Calculated properties

Al (Fm-3m) was studied in PBE, where its bulk elastic modulus equals 86 GPa. When Al (Fm-3m) is measured, the bulk modulus is 72.2 GPa (fcc, 298 K). ZnAl2O4 (zinc aluminate) (Fd-3m, #227) (at the lattice parameters of ZnGa2O4) was studied in PBEsol, where its bulk elastic modulus equals 134 GPa. When unstrained ZnAl2O4 (gahnite, Fd-3m) is measured, the bulk modulus is 208.5 GPa (adiabatic, Brillouin scattering). cubic aluminum antimonide was studied in PBEsol+D3(BJ), where its bulk elastic modulus equals 58 GPa. Measurements on AlSb (F-43m) find a bulk modulus of 58.2 GPa. Within RPBE, wurtzite gallium arsenide is found to have a bulk elastic modulus of 54 GPa. Experiment gives GaAs (F-43m) a bulk modulus of 76 GPa (polycrystal, 298 K). Within GFN1-xTB (tight binding), Ge2Si (Pmn21) is found to have a bulk elastic modulus of 74 GPa. Within MACE-MPA-0 (machine-learned potential), AgAlPt2Ta12 (P2/m, #10) is found to have a bulk elastic modulus of 200 GPa. AuInSe2 (P3m1, #156) was studied in MACE-MPA-0 (machine-learned potential), where its bulk elastic modulus equals 29 GPa. Within LDA, fcc cobalt is found to have a bulk elastic modulus of 269 GPa. In experiments on it, the bulk modulus is 182 GPa (300 K). Within PET-OMat-S (machine-learned potential), In2LiLu2Zn (P-6m2, #187) is found to have a bulk elastic modulus of 54 GPa. Within SevenNet-l3i5 (machine-learned potential), NiRu5 (P-3m1, #164) is found to have a bulk elastic modulus of 264 GPa. Within PET-MAD-S 1.6 (machine-learned potential), Cu5Ta (P6322, #182) is found to have a bulk elastic modulus of 162 GPa. ordered InAs0.75P0.25 (P-43m, #215) was studied in GFN1-xTB (tight binding), where its bulk elastic modulus equals 56 GPa. KTlI2 (P-3m1) was studied in PBEsol, where its bulk elastic modulus equals 15 GPa. Within PBEsol, HfZr3N4 (Pm-3m) is found to have a bulk elastic modulus of 274 GPa. ordered Sc0.25In0.75N (Pm-3m, #221) was studied in PET-OMAD-S (machine-learned potential), where its bulk elastic modulus equals 183 GPa. Within SevenNet-0 (machine-learned potential), AlAs3GaIn (P3m1, #156) is found to have a bulk elastic modulus of 53 GPa. Within LDA, Sn3N4 (tin nitride) (I-43d, #220) is found to have a bulk elastic modulus of 76 GPa. In the lab, Sn3N4 (γ, spinel, Fd-3m) shows a bulk modulus of 149 GPa (equation of state). Within SevenNet-0 (machine-learned potential), C6Si5Sn (P3m1, #156) is found to have a bulk elastic modulus of 186 GPa. Within PBE, PbSi2Ge3 (Cm) (on the lattice of SnSi2Ge3) is found to have a bulk elastic modulus of 65 GPa. ordered InP0.5Sb0.5 (P3m1, #156) was studied in PBEsol, where its bulk elastic modulus equals 51 GPa. Within PBEsol, AuNa3O (Pm-3m, #221) is found to have a bulk elastic modulus of 34 GPa. Within PBE, Cl6Cs5Rb (P2/m, #10) is found to have a bulk elastic modulus of 15 GPa. Within PET-OMat-S (machine-learned potential), Co2NiRuSi8 (C2/m, #12) is found to have a bulk elastic modulus of 155 GPa. Within PET-MAD-S 1.6 (machine-learned potential), stannite copper zinc germanium sulfide (I-42m, #121) is found to have a bulk elastic modulus of 76 GPa.